HSE gives Ag2 Cd1 Ge1 S2 Se2 in Fmm2, no. 42 a calculated min. direct gap of 1.141 eV.
HSE gives As2 Hf1 Sb2 Zr3 in P3m1, no. 156 (remark: doubtful) a density of states within about 0.2 eV of the Fermi energy of 0.231 states/eV per atom.
r²SCAN predicts that Ge2 Nb1 Sc2 Ti1 in P-4m2, no. 115 ((001) plane strained biaxially by +3%) has a relative change in the (001) interplanar spacing of -1.609 %.
mBEEF predicts that Al3 Co6 Mo1 Nb2 in P4/mmm, no. 123 has a density of states within about 0.4 eV of the Fermi energy of 0.588 states/eV per atom.
r²SCAN predicts that Si6 V2 W1 in C222, no. 21 (uniaxial [001] strain of -2%) has a lattice constant a of 4.600 angstrom, a lattice constant b of 7.939 angstrom, a unit-cell edge length c of 6.240 angstrom, a volumetric mass density of 6.620 g/cm³, a mean nearest-neighbour (NN) spacing of 2.442 angstrom and a minimum first-shell coordination distance d_min of W of 2.519 angstrom.
optB86b-vdW gives Fe3 Ni4 Si1 in I4/mmm, no. 139 a density of states within about 0.2 eV of the Fermi energy of 0.829 states/eV per atom, a spin polarization near EF of -37.37 % and a maximum site-projected spin moment of 2.454 μ_B.
r2SCAN+D3(BJ) gives S2 Se2 Te2 Zr3 in P-3m1, no. 164 ((0001) plane strained biaxially by +2%) a lattice constant a of 3.884 angstrom, a unit-cell edge length c of 18.66 angstrom, a volumetric mass density of 5.115 g/cm³, a mean nearest-neighbour (NN) spacing of 2.695 angstrom, a minimum first-shell coordination distance d_min of S of 2.569 angstrom and a distance from S to its farthest first-shell neighbor of 2.569 angstrom.
LDA predicts that Al3 Co3 Mo1 Ta1 in Pmm2, no. 25 has a density of states within about 0.2 eV of the Fermi energy of 1.015 states/eV per atom, a spin polarization near EF of -23.57 % and a maximum site-projected spin moment of 1.066 μ_B.
WC gives α-molybdenum diboride an atomic volume of 9 A^3/atom. In the lab, MoB2 (P6/mmm) shows a volume of 8.36 Å³/atom (diffraction).
GGA-PBEsol gives As1 In3 N1 Sb1 in Cm, no. 8 (ordered Cm structure with 56% unlike-atom pairs) an atomic volume of 25 A^3/atom.
HSE06+D3 predicts that C3H8ClNO4 in P21/c, no. 14 (external pressure of 4 GPa) has a calculated Eg of 8.4 eV.
r²SCAN predicts that Au1 O1 S1 Y1 in Cmme, no. 67 ((001) plane strained biaxially by +2%) has a ΔE vs. the undeformed cell of 6.541 meV per atom and a ⟨σ∥⟩ (tension positive) of 2.938 GPa.
r²SCAN predicts that Mn2 S4 Ti1 in Cm, no. 8 ((001) plane strained biaxially by +1.6%) has a density of states within about 0.2 eV of the Fermi energy of 0.243 states/eV per atom, a spin polarization near EF of 74.65 %, a maximum site-projected spin moment of 4.355 μ_B, a ΔE vs. the undeformed cell of 2.797 meV per atom and a ⟨σ∥⟩ (tension positive) of 1.673 GPa.
EAM (force field) gives AgCu3 in C2/m (+2.4% biaxial strain in the (001) plane) a ΔE vs. the undeformed cell of 6.316 meV per atom and a ⟨σ∥⟩ (tension positive) of 2.877 GPa.
LDA predicts that Al1 Lu1 S4 Zn1 in I-4, no. 82 (remark: doubtful) has a hole effective mass mh* harmonically averaged over directions of 0.918 m_0.
PET-OMat-S (machine-learned potential) gives Sr2FeIr4Ge3 in P-4m2 (-1.5% uniaxial strain along [110]) an atomic volume of 19 A^3/atom.
PET-OMAD-S (machine-learned potential) gives In4 Mg1 S3 in P2/c, no. 13 a formation energy from the elements of -0.3 eV/atom.
LDA gives AgCu8 in I4/mmm a density of states within about 0.2 eV of the Fermi energy of 0.290 states/eV per atom.
SG4 predicts that SrAu2F12 in P-4m2 (remark: doubtful: it includes the strain energy of another functional's geometry) has a formation energy from the elements of -1.5 eV/atom.
LDA gives Al3 Cu3 Ir2 in P3m1, no. 156 a formation energy from the elements of -0.3 eV/atom.
r²SCAN predicts that Fe4 Si3 Ti1 in P4/mmm, no. 123 has a lattice constant a of 3.926 angstrom, a unit-cell edge length c of 5.555 angstrom, a volumetric mass density of 6.893 g/cm³, a mean nearest-neighbour (NN) spacing of 2.390 angstrom, a minimum first-shell coordination distance d_min of Ti of 2.436 angstrom and a distance from Ti to its farthest first-shell neighbor of 2.436 angstrom.
r²SCAN predicts that In2 Mg5 Pd1 in I4/mmm, no. 139 ((001) plane strained biaxially by +0.5%) (remark: doubtful) has a density of states within about 0.2 eV of the Fermi energy of 0.308 states/eV per atom.
HSE06@PBE gives an isolated sheet of GST-124 (uniaxial ε = -2% along the shortest lattice translation) (remark: doubtful) an IP of 5.0 eV.
GGA-PBEsol predicts that Ga2 La1 Zn4 in Cmmm, no. 65 (external pressure of 10 GPa) has an atomic volume of 16 A^3/atom.